- LiSc2TaO6 (space group R3, rhombohedral), under biaxial strain of +2.25% in the (0001) plane, other dimensions fixed: DFT-HSE06 calculated E_g 5.9 eV
- Hf3Al2B4 (space group R32, rhombohedral): HISS average volume per atom 12 A^3/atom
- FeSi-type MnSi: HISS (remark: doubtful) average volume per atom 14 A^3/atom [experimental value: volume 11.84 Å³/atom (diffraction)]
- zinc-blende SiGe (space group F-43m), +1% biaxial strain in the (111) plane: DFT-PBEsol E(ε) − E(0) 2.521 meV/atom, mean in-plane stress σ_∥ (positive = tensile) 1.869 GPa
- Hf3TiN3 (space group R3m): DFT-r2SCAN density of electronic states g(E) within roughly 0.2 eV on either side of the Fermi level 0.643 states/eV per atom
- Sr2WO5 (space group C2/c, monoclinic), -2.4% equibiaxial strain in (001): DFT-PBEsol average volume per atom 14 A^3/atom
- ordered Mg0.5Zn0.5O (space group Cmmm, orthorhombic): DFT-r2SCAN average volume per atom 12 A^3/atom
- FrRbAg2Te2 (space group P-3m1, trigonal): r²SCAN+SOC average volume per atom 37 A^3/atom
- ordered Ti2Mo0.5W0.5Al3 (space group C2/m, monoclinic): DFT-r2SCAN theoretical density 5.617 g cm⁻³, mean nearest-neighbour distance 2.701 Å, cell parameter a 8.118 Å, cell parameter along the b axis 8.414 Å, cell length c 5.844 Å, lattice parameter β (conventional cell) 110.3 °
- ordered In0.5Al0.5P0.5Sb0.5 (space group R3m, rhombohedral), at the lattice parameters of InAlAsSb: TM calculated E_g 0.0 eV
- ilmenite-type ZnSiO3, under 5 GPa: HSE06+BSE n(589 nm) with excitonic effects 1.903 [experimental value: ZnSiO3 (amorphous) at ambient pressure: refractive index 1.65 (at 589 nm)]
- ordered CdSn0.5Ge0.5As2 (space group I-42m, tetragonal): HSEsol average volume per atom 26 A^3/atom
- HfIr2Ga (space group I4/mmm, tetragonal): WC (remark: doubtful: it includes the strain energy of another functional's geometry) heat of formation -0.8 eV atom⁻¹
- Ba3CuN2O (space group P4/mmm, tetragonal): DFT (LDA) density of electronic states g(E) within roughly 0.2 eV on either side of the Fermi level 0.436 states/eV per atom, isotropic shear modulus μ (Hill approximation) 32.82 GPa, aggregate Young's modulus Y (VRH) 86.71 GPa, C11 124.1 GPa, C12 58.07 GPa, C13 47.76 GPa
- Bi2CrInO6 (space group R3, rhombohedral): SevenNet-l3i5 (machine-learned potential) wavenumber of the lowest-lying optical phonon at the Brillouin zone centre (negative if imaginary) 78.12 1/cm
- Sr3BN3 (space group P4/mmm, tetragonal): PET-MAD-S 1.6 (machine-learned potential) isotropic shear modulus μ (Hill approximation) 27.45 GPa, aggregate Young's modulus Y (VRH) 72.70 GPa, C11 137.8 GPa, C12 27.98 GPa, C13 38.25 GPa, C33 136.5 GPa